DFT results

Formula, Space group, System, Theory, Remark, Theoretical band gap [eV], expt.
Li2CdGeTe4, I-42m, -, HSE06, -, 1.53, -
α-CF4, C2/c, -, TASK, -, 13.34, -
TlRbLa2O4, P-6m2, on the lattice of CsRbLa2O4, evGW@r2SCAN, -, 3.56, -
BePb3S4, I-42m, -, HSE03, -, 0.68, -
BiSF, P4/nmm, -, B3PW91, -, 2.78, -
TaNbW2, Pmmm, -, HSE06, -, 0.00, -
BaBi2In2O7, R32, -, HSE06, -, 4.26, -
TaIr2, Cmmm, -3% uniaxial strain along [100], vdW-DF2, -, 0.00, -
ordered Sc2Cd0.5Zn0.5Cu, R-3m, -1.5% biaxial strain in the (0001) plane, HSE06, -, 0.00, -
CsHgSbCl6, P312, -, HSE06, -, 3.40, -
Sr2Ca2Bi2Se, I4/mmm, at 1 GPa, ωB97X, -, 4.41, -
InAsS2, C2/m, -, TPSS, -, 1.05, -
Mg3LaHf2, P4/mmm, -, WC, -, 0.00, -
LiMgAl4, F-43m, -, r2SCAN, -, 0.00, -
MgZn5Te6, P3m1, -, mBJ, -, 2.44, -
Sc2Re2BC2, P1, -, HSE03, -, 0.00, -
Ca3YNP2, Immm, -, HSE06, -, 1.37, -
ordered Cs1.5Rb0.5O, P-4m2, -, B3PW91, -, 3.05, -
BaGe7P12, R-3, +2% biaxial strain in the (0001) plane, RS-DDH, -, 1.40, "unstrained BaGe7P12 (R-3): band gap = 1.6 eV (powder, diffuse reflectance)"
YSc3In2N6, Amm2, -, r2SCAN, -, 1.22, -
ordered Sr0.75Ca0.25ZrO3, P-42m, -, HSE06, -, 5.30, -
Sn3Ge2Si7, P3m1, -, HSE12+SOC, -, 0.83, -
CClN, Imm2, -, HSE06+D3, -, 7.05, -
C14H12N2O4, P-1, "+1.6% biaxial strain in the (001) plane, other dimensions held", r2SCAN+rVV10, -, 3.10, -
C3H3BrN2O3, P2_1/m, -, HSEsol, -, 4.28, -
ordered Tl2CSe0.5S2.5, C2, -, HSE06, -, 2.47, -
C28H20N2O2S2, P2_1/c, at 2 GPa, DD-r2SCANH, -, 2.31, -
BaAgBi, P63/mmc, -, M06-2X, doubtful, 2.31, -
C28H16N2, C2/c, +3.6% shear strain between [010] and [001], HSE06+D3(BJ), doubtful: the cell isn't fully relaxed, 2.17, -
C12H16CdN2O8, C2/m, at 1.5 GPa, DSH, -, 6.43, -
CsInSe3, Cc, -, BEEF-vdW, -, 1.74, -
ordered Hg0.75Zn0.25S0.25Te0.25Se0.5, Amm2, -, LDA, -, 0.00, -